At the PBEsol level, ordered Hf0.4Zr0.6N in R-3m, No. 166 (under uniaxial strain of -2.4% in the [1-100] direction) shows a density of states N(E) averaged over approximately EF ± 0.2 eV of 0.317 states/eV per atom, an energy relative to the unstrained structure of 7.470 meV per atom and a uniaxial stress (tension positive) of -8.808 GPa. At the Tersoff (force field) level, ordered Si0.5Ge0.5 in Cm, No. 8 (under uniaxial strain of -1.2% in the [010] direction) shows an energy relative to the unstrained structure of 1.367 meV per atom and a uniaxial stress (tension positive) of -1.715 GPa. At the PBE+D3(BJ) level, Zn2CdS3 in I-4m2, No. 119 (under biaxial strain of +1% in the (001) plane) shows an energy relative to the unstrained structure of 0.955 meV per atom and an average in-plane normal stress (+ tensile, − compressive) of 0.668 GPa. According to rev-vdW-DF2, CoBr2 in P-3m1 (spins alternating (10-10) planes) has a largest atomic spin magnetic moment of 2.247 Bohr magnetons and an energy difference ΔE relative to the calculation started from ferromagnetic (FM) order of -5.25 meV per Co atom. In the lab, CoBr2 (P-3m1) shows an ordered moment of 2.8 μB (for Co, by neutron diffraction). According to PBE, Cr12Ho2As7 in Pm, No. 6 has a ΔHf of -0.26 eV per atom. According to PBE, ordered GaP0.75As0.25 in Amm2, No. 38 (pressure: 1.5 GPa) has a harmonic average of the effective mass of holes over crystal directions of 0.172 mₑ. According to Stillinger-Weber (force field), Cd7S3Se2Te2 in Imm2, No. 44 (under biaxial strain of +1% in the (010) plane) has an energy relative to the unstrained structure of 1.779 meV per atom and an average in-plane normal stress (+ tensile, − compressive) of 1.010 GPa. According to SevenNet-l3i5 (machine-learned potential), Pd3Co5 in Pm, No. 6 (under biaxial strain of +1% in the (100) plane) has a cell volume per atom of 12.9 Å^3/atom.